Simulation summary

HgCoZr (P6̄2m) by HSE06 -> DOS within ~0.4 eV of EF 0.678 states/eV per atom, spin polarisation near the Fermi level -20.89 %
Al₆GaAs₆Sb (Cm), neutral H interstitial (Hᵢ), 42 atoms per supercell, pure elements as reference by r2SCAN -> defect formation energy 1.80 eV
Ti3WRu2, (110) film, about 9 Å thick by vdW-DF-cx -> work function φ 4.21 eV
Re₂NiO₈ (P3̄m1), substitutional W on the Re site (W_Re), 1 out of 6 by LDA+U -> total spin moment ms of the cell 7 Bohr magnetons, maximum site-projected spin moment 1.768 Bohr magnetons
D019 Fe₃Ge by r2SCAN -> DOS within ~0.4 eV of EF 0.572 states/eV per atom, spin polarisation near the Fermi level -26.90 %, maximum site-projected spin moment 2.625 Bohr magnetons [measured: ordered moment 2 μB (hexagonal kagome, Mn3Sn type, for Fe)]
MgZnO2 (P-421m), neutral O vacancy (next to 1 Mg and 3 Zn), 32-atom cell, from the pure elements by HSE06 -> defect formation energy 4.50 eV
(100) GaNiV₄ surface (Cmmm), 7.8 Å thick layer by r2SCAN -> work function φ 4.52 eV
Hf₈C₃N₄ (C2/m), substitutional Zr on the Hf site (Zr_Hf) (next to 1 C and 4 N), 1 out of 16 by r2SCAN -> lattice parameter a 9.140 Å, cell length b 9.162 Å, c-axis lattice parameter 6.465 Å, ⟨dNN⟩ (dopant site, 5-fold coordination) 2.308 Å, relative change in mean atomic volume 0.288 %
Al₂InNiIr₂Ti₃ (Amm2) by r2SCAN -> E_f -0.76 eV per atom
V10Mn (C2/m) by PBEsol -> Debye temperature (elastic) 352.3 K
Ga₃CrTi₄ (I4/mmm) by PBEsol -> frequency of the lowest Γ-point optical mode (negative values denote imaginary frequencies) 121.4 cm-1
(100) IrTi₂Ge₂ surface (P4/mnc), 12.8 Å thick layer by HSE03 -> DOS within ~0.2 eV of EF 0.435 states/eV per atom
β-AlCo, substitutional Hf on the Al site (Hf_Al), 12.5% Hf-doped by r2SCAN+rVV10 (remark: doubtful) -> total spin moment ms of the cell 1.931 Bohr magnetons
TaCu2 (P6/mmm) by EAM (force field) -> frequency of the lowest Γ-point optical mode (negative values denote imaginary frequencies) -27.84 cm-1
MnNb₅ (P4/mmm) by MACE-MPA-0 (machine-learned potential) -> E_f -0.03 eV per atom
(010) CdRbGeAs₂ surface (P1̄), 15.6 Å thick layer by PBEsol -> IP 3.78 eV